Simulation summary

DFT-PBEsol gives trigonal Be3ZnS3Se (space group P3m1, No. 156) a lowest zone-center optical phonon frequency (negative if imaginary) of 74.46 cm^-1.
DFT-PBEsol gives Cs3SeO4H (space group P-43m) (remark: without LO-TO splitting) a highest-frequency Γ mode without LO–TO splitting of 814 cm^-1.
hybrid DFT (HSE06) predicts that Hf2SnN (space group R-3m) (on the lattice of Ti2SnN) has a density of states within about 0.2 eV of the Fermi energy of 0.321 states/eV per atom and a mean carrier speed at the Fermi energy of 7.850 10⁵ m/s.
DFT-PBEsol gives cubic ordered Ba0.5Ca0.5Y2O4 (space group F-43m, No. 216) a calculated band gap of 3.74 eV.
DFT (LDA) gives cubic LiVOsGe (space group F-43m, No. 216) a formation enthalpy of -0.32 eV/atom.
HSEsol gives MgAgAs-type ScAuSn (-3% uniaxial strain parallel to [001]) (remark: doubtful: the gap is so narrow that the bands may be crossed or inverted) a calculated band gap of 0.14 eV.
HISS gives cubic MgZnSi (space group F-43m, No. 216) an average volume per atom of 18.7 Å³/atom.
PET-MAD-S 1.6 (machine-learned potential) gives trigonal Ga2AlBP4 (space group P3m1, No. 156) an average volume per atom of 18.1 Å³/atom.
HSEsol+SOC predicts that cubic RhPdAs (space group F-43m, No. 216) has a calculated band gap of 0.00 eV.
mBEEF predicts that tetragonal ordered Hf0.5Zr0.5NbGe (space group I4mm, No. 107) has a density of states within about 0.2 eV of the Fermi energy of 0.468 states/eV per atom.
hybrid DFT (HSE06) predicts that cubic V3Se (space group Pm-3n, No. 223) has a density of states within about 0.2 eV of the Fermi energy of 0.476 states/eV per atom.
DFT (r2SCAN) gives monoclinic TaNb2N (space group C2/m, No. 12) a density of states within about 0.2 eV of the Fermi energy of 0.494 states/eV per atom and a mean carrier speed at the Fermi energy of 4.229 10⁵ m/s.
DFT (LDA) gives rhombohedral ScZn3InO6 (space group R3m, No. 160) a calculated band gap of 1.07 eV.
DFT (r2SCAN) gives monoclinic SrZnAl2O5 (space group C2, No. 5) a theoretical density of 4.362 g/cm^3, an average nearest-neighbor distance of 1.853 angstrom, an a-axis length of 7.085 angstrom, a cell length b of 10.05 angstrom, a unit cell dimension c of 3.137 angstrom and a conventional unit-cell parameter β of 102.1 degrees.
DFT (r2SCAN) predicts that orthorhombic BaO2 (space group Cmcm, No. 63) (remark: without LO-TO splitting) has a highest-frequency Γ mode without LO–TO splitting of 885 cm^-1. Measurements on BaO2 (I4/mmm) find a highest zone-centre phonon of 843 cm⁻¹ (powder, Raman).
DFT-PBEsol gives Ti2CoAl3 (space group P4/mmm) an average volume per atom of 14.3 Å³/atom.
PET-OMAD-S (machine-learned potential) predicts that cubic TiRu2Ge (space group Fm-3m, No. 225) has an incompressibility of 227 GPa.
optB88-vdW predicts that tetragonal HfNb2Al (space group P4/mmm, No. 123) has a density of states within about 0.2 eV of the Fermi energy of 0.985 states/eV per atom and a mean carrier speed at the Fermi energy of 3.034 10⁵ m/s.
DFT (LDA) gives orthorhombic ordered In0.5Ga0.25Al0.25As (space group Amm2, No. 38) (fixed In2GaAlSb4 cell) a calculated band gap of 0.00 eV.
PBEsol+DMFT gives orthorhombic Na2PdF3Br (space group Amm2, No. 38) a maximum PM-phase persistent d-shell moment of 0.025 Bohr magnetons and a maximum instantaneous local moment of a d shell of 0.803 Bohr magnetons.
PET-OMat-S (machine-learned potential) predicts that hexagonal Y3PdNiCuAl3 (space group P-6, No. 174) (remark: without LO-TO splitting) has a highest-frequency Γ mode without LO–TO splitting of 265 cm^-1.
r2SCAN+rVV10 predicts that tetragonal PbVO2H (space group P4/mmm, No. 123) (fixed BaVO2H cell) has a density of states within about 0.2 eV of the Fermi energy of 0.383 states/eV per atom, an electron spin polarization in an energy window around E_F of 95.92 % and a maximum atom-resolved spin moment of 1.819 Bohr magnetons.
DFT (r2SCAN) gives rhombohedral In3Te (space group R-3m, No. 166) a theoretical density of 6.638 g/cm^3, an average nearest-neighbor distance of 3.097 angstrom, an a-axis length of 4.182 angstrom, a unit cell dimension c of 23.39 angstrom and an avg. NN distance at the Te site (6 neighbors) of 3.091 angstrom.
DFT (LDA) gives tetragonal K2HgSiSe4 (space group I-42m, No. 121) a formation enthalpy of -0.79 eV/atom.
PBEsol+SOC gives Ga2Se2Te (space group I41md) an average volume per atom of 28.2 Å³/atom. In the lab, it shows a volume of 28.26 Å³/atom (diffraction).
hybrid DFT (HSE06) predicts that rhombohedral Au3Sn2Pb (space group R32, No. 155) has a calculated band gap of 0.00 eV.
hybrid DFT (HSE06) predicts that trigonal Ga2AlAsSb2 (space group P3m1, No. 156) has an incompressibility of 58 GPa.
PET-OMAD-S (machine-learned potential) gives cubic LiZrPdGa (space group F-43m, No. 216) a formation enthalpy of -0.63 eV/atom.
DFT-PBEsol predicts that cubic Sr6TiO8 (space group Fm-3m, No. 225) (remark: without LO-TO splitting) has a highest-frequency Γ mode without LO–TO splitting of 537 cm^-1.
DFT (r2SCAN) predicts that cubic MgNiCuZn (space group F-43m, No. 216) (at p = 2.5 GPa) has an a-axis length of 5.879 angstrom, a theoretical density of 6.927 g/cm^3, an average nearest-neighbor distance of 2.546 angstrom, a shortest bond length from Zn to its first coordination sphere of 2.546 angstrom, a maximum distance from Zn to its first-shell neighbors of 2.546 angstrom and a volume change of -2.049 %.
hybrid DFT (HSE06) predicts that rhombohedral KLaS2 (space group R-3m, No. 166) (-1.5% uniaxial strain parallel to [1-100]) has an average volume per atom of 29.0 Å³/atom. Experiment gives unstrained KLaS2 (R-3m) a volume of 28.79 Å³/atom (300 K, diffraction).
DFT (r2SCAN) gives tetragonal BaFe2PAs (space group I4mm, No. 107) (-0.75% uniaxial strain parallel to [100]) a lowest zone-center optical phonon frequency (negative if imaginary) of 95.67 cm^-1.